Calculated properties

ZnNa$_{2}$GeO$_{4}$ [C2/m], copper atom occupying a zinc lattice site, 1 in 4 by BLYP → calculated maximum bandgap in the neighbourhood of the Fermi energy 0.593 eV, calculated energy gap between occupied and unoccupied states 0.593 eV
LuYLa$_{2}$O$_{6}$ [P3m1], (11$\bar{2}$0) facet, 5.7 Å film by GGA-PBE (remark: doubtful: the cell's symmetry or starting geometry may have kept it from a lower structure) → surface energy per unit area 1.11 J m⁻²
Mo$_{2}$Sn$_{2}$Se$_{7}$S [Pm] by revPBE (remark: doubtful: it includes the strain energy of another functional's geometry) → SnMoSe$_{4}$–SnMoS$_{4}$ mixing energy (P21/m endmembers as reference) 17.86 meV atom⁻¹
Ti [Fm-3m], (001) surface, 10.3 Å film by r²SCAN → surface energy per unit area 1.74 J m⁻² [experimental value: Ti (phase not stated): mean surface energy = 1.7 J/m² (high temperature, printed temperature unit doubtful)]
CdGeN2 [P3m1], Al substituting for Ge, under +1% of biaxial strain in the (0001) plane (on the ordered crystal's own axes), 25% Al by GGA-PBE → density of states within about 0.4 eV of the Fermi energy 0.232 states/eV per atom
TiNbC2 [R-3m], (10-10) surface, 5.4 Å film by GGA-PBE → surface energy per unit area 3.63 J m⁻²
Ni$_{5}$Pd$_{2}$ [C2/m], (100) facet, 4.2 Å film by DFT-LDA → net magnetization 0.59 μB per atom
SnSiO$_{4}$ [P$\bar{4}$2$_{1}$m], (100) facet, 8.9 Å film by GGA-PBEsol → ⟨d$_{NN}$⟩ 1.797 angstrom, extent of the slab's atomic coordinates along the surface normal 8.774 angstrom, minimum interatomic distance 1.683 angstrom
InAl$_{5}$P$_{3}$As$_{3}$ [Pm] by GFN1-xTB (tight binding) → volume per atom 22.2 Å^3/atom
zinc-blende GaN [F-43m] by GGA-PBEsol → volume per atom 11.4 Å^3/atom [experimental value: GaN (P63mc): volume = 11.52 Å³/atom (diffraction)]
CuAgF$_{4}$ [P2$_{1}$/c] by PET-MAD-S 1.6 (machine-learned potential) → incompressibility 23 GPa
B4N3P [Cm] by PET-OMat-S (machine-learned potential) → heat of formation -0.64 eV atom⁻¹